DFT results

PBEsol gives substitutional P on the C site (PC) (site 2 of 6) in SnSi$_{5}$C$_{6}$ (P3m1) (1 in 24) a cell length a of 3.185 angstrom, a unit-cell parameter c of 15.67 angstrom, a mean distance between the dopant and its 4 nearest neighbours of 2.183 angstrom and a volume change per atom of 2.318 %. HSE06@PBE predicts that a neutral Se-on-S antisite in Cd2SSe (R3m) (28-atom cell) has a calculated widest DOS gap near the Fermi level E$_{F}$ of 1.535 eV and a calculated occupied-unoccupied gap of 1.535 eV. HSEsol gives Ba$_{4}$F$_{4}$BrClI$_{2}$ (I4mm) a calculated band-gap energy of 5.34 eV. r²SCAN gives a neutral P vacancy (site 3 of 6) in Al5InGa2P6As2 (P1) (32-atom cell) (remark: doubtful) a total magnetization of the cell of 0.333 μB and a largest atomic spin magnetic moment of 0.046 μB. PBEsol gives Al$_{2}$PAs (R3m) a static k value of 11.0. LDA predicts that AlGa$_{2}$SbAs$_{2}$ (Imm2) has a calculated widest DOS gap near the Fermi level E$_{F}$ of 0.302 eV and a calculated occupied-unoccupied gap of 0.302 eV. As measured, bulk SiO2 (P42/mnm) has an optical gap of 8.75 eV (single crystal, 290 K, optical absorption threshold). PW91 predicts that a (0001)-oriented α-quartz SiO$_{2}$ surface (7.4 Å film) has a calculated E$_{g}$ (direct) of 3.743 eV. r²SCAN predicts that a neutral C interstitial in GeSi4C4Sn (Cm) (30-atom cell, from the pure elements) has an E$_{f}$ of 3.07 eV. r²SCAN predicts that a (110)-oriented γ''-FeN surface (9.0 Å film) (remark: doubtful) has a near-Fermi-level density of states (DOS, window half-width ≈ 0.2 eV) of 0.597 states/eV per atom. PBEsol gives a neutral missing Si atom (VSi) in Ni$_{2}$Sr$_{2}$SiGe (Pmm2) (24-atom cell, from the pure elements) an E$_{f}$ of 2.18 eV. MACE-MPA-0 (machine-learned potential) gives RbNa2BO3 (Pmmn) an enthalpy of formation of -2.08 eV atom⁻¹. PBEsol gives a (11-20)-oriented MoVN$_{2}$ surface (P-6m2) (4.2 Å film) a specific surface energy of 2.52 J/m^2. PBEsol predicts that a (0001)-oriented SnCu$_{3}$ surface (P6$_{3}$/mmc) (8.5 Å film) has a mean distance to the closest neighbouring atom of 2.597 angstrom, a vertical distance between the film's topmost and bottommost nuclei of 6.716 angstrom and a smallest interatomic separation of 2.549 angstrom. PBEsol gives AlTaTi$_{2}$C$_{2}$ (P6$_{3}$mc) a cell length a of 3.071 angstrom and a unit-cell parameter c of 18.52 angstrom. PBE predicts that Al$_{3}$ScGa$_{4}$P$_{8}$ (Fmm2) (remark: doubtful: it includes the strain energy of another functional's geometry) has an enthalpy of formation of -0.54 eV atom⁻¹. PBE predicts that the (110) surface of TiMoSi4 (F222) (8.1 Å film) has a WF of 4.24 eV. r²SCAN+rVV10 predicts that a neutral missing Pt atom (VPt) in Pd$_{2}$Pt$_{2}$GeSi (Pmmm) (24-atom cell, from the pure elements) (remark: doubtful: it includes the strain energy of another functional's geometry) has an E$_{f}$ of 1.62 eV. PBE+D3(BJ) gives Bi substituting for S (site 5 of 6) in Mo4S6SeTe (Pm) (1 in 12) a ΔE$_{sub}$ of 2.29 eV. LDA predicts that the (11-20) surface of Cd2Zn3S4Se (R3m) (7.9 Å film) has a calculated band-gap energy of 1.81 eV. SevenNet-0 (machine-learned potential) predicts that a neutral Ba vacancy in tetragonal BaFe2As2 (I4/mmm) (25-atom cell, from the pure elements) has an E$_{f}$ of 2.59 eV. PBE+D3 gives a (11-20)-oriented CuAgCl$_{2}$ surface (P3m1) (7.9 Å film) a calculated band-gap energy of 1.36 eV. r²SCAN+D3(BJ)+SOC gives a neutral Ge-on-Si antisite defect (GeSi) (next to 1 Ge, 4 Si and 5 W) in W$_{2}$GeSi$_{3}$ (Cmmm) (24-atom cell) a near-Fermi-level density of states (DOS, window half-width ≈ 0.4 eV) of 0.136 states/eV per atom. LDA gives CuNiCo (P3m1) a near-Fermi-level density of states (DOS, window half-width ≈ 0.4 eV) of 1.102 states/eV per atom, a degree of spin polarisation around E$_{F}$ of -54.63 % and a largest atomic spin magnetic moment of 1.460 μB. r²SCAN+rVV10 gives substitutional Sn on the Ti site (SnTi) in cubic TiSrO$_{3}$ (1 in 8) a ΔE$_{sub}$ of 5.08 eV. HSE06 predicts that substitutional Cu on the Mg site (CuMg) (site 2 of 2) in Mg$_{3}$CdO$_{4}$ (P-4m2) (1 in 12) has a calculated widest DOS gap near the Fermi level E$_{F}$ of 2.925 eV, a calculated occupied-unoccupied gap of 2.925 eV, a total magnetization of the cell of 1 μB and a largest atomic spin magnetic moment of 0.759 μB. PBE predicts that a (010)-oriented Ti$_{2}$SiGe surface (P-6m2) (7.0 Å film) has a WF of 3.05 eV. rSCAN gives Mg$_{3}$AsP (Cmme) an average volume per atom of 22.4 Å3/atom. r²SCAN+D3(BJ) gives ReMo$_{3}$S$_{7}$Te (P3m1) a near-Fermi-level density of states (DOS, window half-width ≈ 0.4 eV) of 0.174 states/eV per atom. PBEsol gives substitutional Sc on the Hf site (ScHf) in Sn$_{2}$Hf$_{2}$S$_{7}$Te (Cm) (1 in 4) a calculated occupied-unoccupied gap of 0.000 eV. PBEsol+U predicts that substitutional Sn on the In site (SnIn) in InZn$_{2}$AgSe$_{4}$ (P1) (1 in 4) (remark: doubtful) has a total magnetization of the cell of 0.499 μB and a largest atomic spin magnetic moment of 0.085 μB. r²SCAN+rVV10 gives a sheet of Bi2SSe2 (R-3m) (3 layers) a CBM depth below vacuum of 5.11 eV. r²SCAN predicts that N substituting for O (site 4 of 6) in SbTiNbO6 (P-1) (8.33% N) has a cell length a of 4.869 angstrom, a unit-cell parameter b of 5.543 angstrom, a unit-cell parameter c of 8.697 angstrom, a mean distance between the dopant and its 3 nearest neighbours of 2.084 angstrom and a volume change per atom of 1.753 %.